With HSE, we obtain for 3R-AgGaO2 a calculated E_gap of 2.03 eV. In experiments on AgGaO2 (R-3m), the optical gap is 2.4 eV (powder, optical onset). Calculations on MnPd5 in P-62m, #189 ([1-100], [11-20] shear strain component = +4.5%) with GGA-PBEsol (remark: not the ground state) yield a lowest optical phonon frequency at Γ (imaginary shown as negative) of 97.25 1/cm. With GGA-PBEsol, we obtain for PbH2CdO2Cl2 in P3m1, #156 a volume of 16.2 A^3/atom. With PET-OMAD-S (machine-learned potential), we obtain for Au3Ge in Pm-3m, #221 a formation energy of 0.09 eV per atom. With HSE, we obtain for GaAl5SbAs5 in P3m1, #156 (remark: without LO-TO splitting) an ω_max(Γ) of 391 1/cm. With LDA, we obtain for YNbO4 in I41/amd, #141 an electron effective mass m* of 0.96 mₑ. Calculations on MoNb2Al9 in Fmmm, #69 with PET-MAD-S 1.6 (machine-learned potential) yield an isotropic shear modulus μ (Hill approximation) of 94.15 GPa, a VRH-averaged elastic modulus E of 225.5 GPa, a νH of 0.197, a longitudinal sound speed in the polycrystalline material of 7.292 km/s, a vt (polycrystal) of 4.478 km/s and a θD^el of 590.6 K. With r²SCAN, we obtain for Cs2SbOF5 in I4mm, #107 (remark: without LO-TO splitting) an ω_max(Γ) of 794 1/cm.